Within DFT (r2SCAN), a neutral Sc vacancy in Sc3In3Al2N8 [P3m1] (32-atom cell) is found to have a total spin moment per cell of 3 μB and a largest single-site spin moment (m_max) of 0.619 μB.
La2Co3PtAs4 [P-4m2, no. 115] was studied in PBEsol+DMFT, where its largest persistent d-electron local moment in the paramagnet equals 0.971 μB and its largest equal-time local magnetic moment of any d shell equals 1.605 μB.
A neutral As vacancy in MgAu5As [P4/mmm] (28-atom cell) was studied in hybrid DFT (HSE06) (remark: doubtful), where its electronic density of states near the Fermi level (within about 0.4 eV) equals 0.269 states/eV per atom.
A neutral Na-on-La antisite (site 1 of 2) in NaLa2TaO6 [R3] (30-atom cell) was studied in DFT (r2SCAN), where its total spin moment per cell equals 2 μB.
A Pd_Cu center (site 2 of 4) in ordered Sr0.25Ca0.75Cu [P3m1, no. 156] (1-in-16 replacement) was studied in r²SCAN+rVV10, where its electronic density of states near the Fermi level (within about 0.4 eV) equals 0.576 states/eV per atom.
Sr6AsP3 [Cm] was studied in PET-OMAD-S (machine-learned potential), where its ΔEf equals -1.07 eV/atom.
U2Ni3Al(10-10) surface [P63/mmc, no. 194] (13.4 Å thick) was studied in DFT (LDA) (remark: doubtful), where its work function equals 3.62 eV.
Within hybrid DFT (HSE06), a (100) surface slab of SrS3 (≈13-Å-thick layer) is found to have a calculated minimum vertical band gap of 2.343 eV.
Within DFT (r2SCAN), Zr5AlPb2 [C2/c, no. 15] is found to have an a of 12.62 Å, a b-axis length of 11.32 Å and a lattice parameter c of 5.582 Å.
Zr4OsRu3Fe4Sn4 [P-43m] was studied in DFT (r2SCAN), where its ΔH_mix relative to ZrRuFeSn (P-43m) and ZrOsFeSn (P-43m) equals 1.922 meV/atom.
Bi substituting for Se (next to 1 Ca, 4 Mg and 1 Mn) in CaMg2MnSe4 [Fmmm] (1 in 16) was studied in DFT (r2SCAN), where its a equals 8.006 Å, its b-axis length equals 8.016 Å, its lattice parameter c equals 11.14 Å, its mean dopant–neighbour distance over the 6 closest atoms equals 2.916 Å and its volumetric strain based on volume per atom equals 2.054 %.
Within PET-OMat-S (machine-learned potential), TiIrGa5 [P4/mmm, no. 123] is found to have an isotropic shear modulus μ (Hill approximation) of 37.76 GPa, an E_Hill of 101.0 GPa, a second-order elastic constant C11 of 166.4 GPa, a second-order elastic constant C12 of 58.81 GPa, a second-order elastic constant C13 of 80.66 GPa and a second-order elastic constant C33 of 159.8 GPa.
MgLa3Al2(11-20) surface [P-3m1, no. 164] (8.0 Å thick) was studied in DFT (r2SCAN), where its mean nearest-neighbour (NN) spacing equals 3.217 Å, its slab thickness between the outermost nuclei equals 5.942 Å and its min. internuclear distance equals 3.159 Å.
Within DFT (PBEsol), RuNi3Cu2(11-20) surface [P3m1, no. 156] (7.6 Å thick) is found to have a specific surface energy of 2.45 J m⁻².
Measurements on bulk Ta (Im-3m) find a band gap of 0 eV (a metal, no gap). Within hybrid DFT (HSE06), Ta(3 1 1) surface [Im-3m, no. 229] (5.4 Å thick) is found to have a calculated VBM–CBM gap of 0.00 eV.
Within PET-OMAD-S (machine-learned potential), Pd2AgCuIn(11-20) surface [R3m, no. 160] (4.3 Å thick) is found to have a specific surface energy of 1.21 J m⁻².